Simulation summary

Pb3La (space group Pm-3m, #221), at the lattice parameters of LaSn3; PBE (remark: doubtful); mean Fermi velocity ⟨vF⟩: 5.359 10⁵ m/s
Pd3MnBaB (space group Pnma, #62); PBE; volume: 18.1 Å³ per atom
Au2PbSnO4 (space group P-3m1); PBE; N(E) within ~0.2 eV of EF: 0.365 states/eV per atom
B2 AgI; PBE+D3(BJ); calculated band gap Eg: 0.00 eV; vs lab value: AgI (wurtzite, P63mc): band gap 2.8 eV (300 K)
Al4Ni3Pt (space group P4/mmm, #123), +2.4% (001) biaxial strain; PBE; cell length a: 2.983 angstrom; cell length c: 11.58 angstrom; mass density: 7.719 g/cc; average nearest-neighbour interatomic distance: 2.542 angstrom; d_min(Pt–first shell): 2.654 angstrom; largest Pt–ligand distance in the first coordination shell: 2.994 angstrom
TiSrO3 (space group P4mm, #99), -0.8% (001) biaxial strain; r²SCAN; E(ε) − E(0): 1.594 meV atom⁻¹; avg. in-plane stress (+ = tension): -2.795 GPa
SnHfS2Se2 (space group Pm, #6); PBE+D3(BJ); cell length a: 5.985 angstrom; b-axis length: 3.667 angstrom; cell length c: 6.542 angstrom; mass density: 6.006 g/cc; average nearest-neighbour interatomic distance: 2.579 angstrom; angle β between the conventional lattice vectors a and c: 90.89 deg
CuAu-ordered In0.5Ga0.5Sb; LDA; lowest optical phonon frequency at Γ (imaginary shown as negative): 41.28 cm⁻¹
α-PbCsBr3, +4.5% [110]/[001] shear strain; PBEsol+D3(BJ) (remark: doubtful: the result may have an error that comes from the set-up or the analysis); conduction-band effective mass: 0.22 m₀
ordered In0.5Ga0.5Se, two-dimensional (2D) nanosheet, strained +1.2% along both in-plane axes; HSE06@PBE; calculated direct band gap: 2.274 eV
ZnCaSi2O6 clinopyroxene; SevenNet-0 (machine-learned potential); volume: 11.6 Å³ per atom; vs lab value: volume 11.18 Å³/atom (diffraction)
Ni3IrSi4 (space group Pm, #6); SevenNet-0 (machine-learned potential); formation energy: -0.58 eV/atom